DFT results

| Compound | Space group | System | Functional | Remark | Result | lab value |
|---|---|---|---|---|---|---|
| Si$_{5}$Te$_{6}$ | #12 | - | r2SCAN-L | - | density of states within about 0.4 eV of the Fermi level 0.411 states/eV per atom | - |
| CrPt$_{7}$ | #139 | uniaxially strained by -1.5% along [001] | PBEsol | doubtful | energy relative to the unstrained cell 2.247 meV/atom | - |
| BAl$_{3}$N$_{2}$P$_{2}$ | #156 | - | PBEsol | - | density of states within about 0.2 eV of the Fermi level 0.150 states/eV per atom | - |
| Co3Pd5 | P4/mmm | -1.5% biaxial strain in the (001) plane | HSE06 | - | density of states within about 0.2 eV of the Fermi level 0.416 states/eV per atom; spin polarisation near the Fermi level -46.83 %; largest spin moment on one atom 2.414 μB | - |
| CuSbF$_{6}$ (copper(I) hexafluoroantimonate) | #164 | - | PBEsol+DMFT | - | largest lasting moment of a d shell in the paramagnet 1.851 μB; largest instantaneous moment of a d shell 1.887 μB | - |
| HfZrNbN$_{2}$ | #160 | - | PBEsol | - | density of states within about 0.2 eV of the Fermi level 0.358 states/eV per atom | - |
| ordered Sn$_{0.45}$Ge$_{0.15}$Si$_{0.4}$ | #5 | uniaxially strained by -1% along [001] | r2SCAN+rVV10 | doubtful: the gap is so narrow that the bands may be crossed or inverted | calculated smallest direct gap 0.039 eV | - |
| C$_{4}$H$_{11}$NO$_{2}$ | #14 | P = 1.5 GPa | r2SCAN+D3(BJ) | - | calculated smallest direct gap 5.977 eV | - |
| CsScHgF6 | P312 | - | HSE06 | - | calculated band gap 5.40 eV | - |
| Ti$_{8}$NiCd$_{3}$ | #123 | - | HISS | - | calculated band gap 0.00 eV | - |
| cubic perovskite lead hafnate | - | - | HSE06 | - | calculated band gap 3.48 eV | PbHfO3 (perovskite, Pbam): band gap = 3.4 eV (optical measurement) |
| Y2Zr2S7 | Fd-3m | - | SevenNet-0 (machine-learned potential) | - | lowest optical phonon at the zone centre (negative if imaginary) -33.60 cm⁻¹ | - |
| La$_{3}$Cu$_{7}$Pd$_{2}$ | #166 | - | r2SCAN | - | calculated band gap 0.00 eV | - |
| PbSnCdSe$_{3}$ | #107 | - | r2SCAN | - | density of states within about 0.2 eV of the Fermi level 0.050 states/eV per atom | - |
| TiSnS$_{2}$Se$_{2}$ | #164 | - | r2SCAN+rVV10 | doubtful: the gap is so narrow that the bands may be inverted | hole mass (harmonic mean over directions) 0.507 m_e | - |
| NiPtRuSi3 | Pm | - | r2SCAN+rVV10 | - | density of states within about 0.4 eV of the Fermi level 0.270 states/eV per atom | - |
| MgCu$_{2}$SiS$_{4}$ | #31 | under biaxial strain of +0.5% in the (001) plane | SevenNet-l3i5 (machine-learned potential) | - | volume 19.1 Å³ per atom | unstrained MgCu2SiS4 (Pmn21): volume = 18.83 Å³/atom (293 K, diffraction) |
| Co2Pd3Fe | Pmm2 | -0.5% uniaxial strain along [001] | PBEsol | - | lattice constant a 2.658 Å; lattice constant b 3.604 Å; lattice constant c 8.086 Å; density 10.57 g/cm³; mean distance to the nearest neighbour 2.538 Å; shortest distance from Co to its first shell of neighbours 2.498 Å | - |
| C$_{2}$H$_{10}$BN | #14 | P = 3 GPa | rVV10 | - | volume 6.8 Å³ per atom | - |
| Co2Ga3 | P-3m1 | - | rev-vdW-DF2 | doubtful: it includes the strain energy of another functional's geometry | formation energy -0.26 eV per atom | - |
| InAl5As4P2 | P3m1 | at 6 GPa | WC | - | median energy of the optical transitions 4.473 eV | - |
| Cu$_{3}$BrI$_{2}$ | #44 | - | PET-OMAD-S (machine-learned potential) | without LO-TO splitting | highest zone-center phonon 168 cm⁻¹ | - |
| MnPtCu$_{2}$ | #123 | - | r2SCAN | - | volume 13.3 Å³ per atom | - |
| SnPt$_{4}$SSe$_{9}$ | #156 | - | r2SCAN+rVV10 | - | volume 22.0 Å³ per atom | - |